Computed values

Ca4CTeI2 (010) in C2/m, t_film = 6.2 Å
functional: DFT (PBE)
valence band maximum below the vacuum level: 3.05 eV

rubidium silicofluoride (110) in Fm-3m, t_film = 9.1 Å
functional: DFT (PBE)
valence band maximum below the vacuum level: 7.99 eV

4H-carborundum (10-10), slab thickness 5.3 Å, H-passivated
functional: BLYP
valence band maximum below the vacuum level: 4.96 eV

GeBi2Te4 in R-3m, atomically thin sheet, N = 2 layers
functional: DFT (LDA)
valence band maximum below the vacuum level: 5.05 eV

3R-moly disulfide in R3m, atomically thin sheet, N = 4 layers
functional: DFT (LDA)
remark: doubtful
valence band maximum below the vacuum level: 5.26 eV
experiment: MoS2 (2H monolayer, P63/mmc): ionisation energy = 6.02 eV (monolayer, UPS)

strontium cadmium fluoride (SrCdF4) in R-3m, (11-20) surface plane, t_film = 7.9 Å
functional: DFT (LDA)
valence band maximum below the vacuum level: 7.01 eV

Al2CS (11-20) in R3m, t_film = 3.5 Å
functional: DFT (PBE)
valence band maximum below the vacuum level: 4.89 eV

HfZrS4 in C2/m, sheet, 3 layers
functional: HSE06@PBE
valence band maximum below the vacuum level: 6.87 eV

Si2CGe (100) in Pmn2_1, t_film = 8.2 Å
functional: DFT (PBEsol)
valence band maximum below the vacuum level: 4.88 eV

magnesium nickel carbide (Mg3NiC4) in Immm, (010) surface plane, t_film = 4.3 Å
functional: DFT (r2SCAN)
valence band maximum below the vacuum level: 4.00 eV

SbScSeTe2 in R3m, atomically thin sheet, thickness 1 layer
functional: PBE+D3(BJ)
remark: doubtful
valence band maximum below the vacuum level: 4.26 eV

ordered W0.5Mo0.5S2 in Pm, atomically thin sheet, N = 2 layers
functional: PBE+D3(BJ)
remark: doubtful
valence band maximum below the vacuum level: 5.36 eV

barium diselenide (010) in C2/c, t_film = 12.0 Å
functional: DFT (r2SCAN)
valence band maximum below the vacuum level: 4.16 eV

1T-SnSe2 in P-3m1, sheet, 1 layer
functional: PBE+D3(BJ)
valence band maximum below the vacuum level: 5.96 eV

In4Ga4Se5S3, sheet
functional: HSE03
valence band maximum below the vacuum level: 6.40 eV

aluminium monoxycarbide (11-20) in P-6m2, t_film = 8.6 Å
functional: DFT (PBEsol)
valence band maximum below the vacuum level: 5.18 eV